| crystal | symmetry | case | method | cell volume per atom [A^3/atom] | observed |
|---|---|---|---|---|---|
| rhombohedral In$_{2}$S$_{3}$ | R$\bar{3}$m | (0001)-plane biaxial strain: -0.75% | PBE+D3(BJ) | 22 | unstrained In2S3 (R-3c): volume 21.83 Å³/atom (diffraction) |
| NaNb4O5F | P4/mmm | -1% biaxial strain in the (001) plane | optB88-vdW | 13 | - |